DFT results

RPBE run on Zn2MgO3 [Cmc21], Cmc21 order with 56% unlike pairs finished: calculated band gap = 1.68 eV; vs experiment: Zn2MgO3 (alloy, P63mc): band gap = 3.99 eV (film, optical transmission)
PBE0 run on CdZnW2O8 [P2], +1.6% biaxial strain in the (100) plane finished: calculated band gap = 4.98 eV
DFT (PBEsol) run on Al2In3N2P3 [R3m], at 2.5 GPa finished: calculated band gap = 0.00 eV
HSE06@PBE run on ZnCd3Se4 [P3m1], -2.25% biaxial strain in the (0001) plane, other dimensions held finished: calculated band gap = 1.55 eV
HSE06@PBE run on CaHCl [P4/nmm], on the lattice of SrHCl finished: calculated band gap = 5.14 eV
HSE06@PBE run on ZrSi5N8 [Pm] finished: calculated band gap = 4.16 eV
HSE06 hybrid DFT run on h-BN [P63/mmc], +2% uniaxial strain along [0001] finished: calculated band gap = 4.92 eV; vs experiment: unstrained BN (h-BN, P63/mmc): band gap = 6.1 eV
PBE+D3(BJ) run on TaInS2Se2 [Pm], +1% biaxial strain in the (100) plane, other dimensions held finished: calculated band gap = 0.20 eV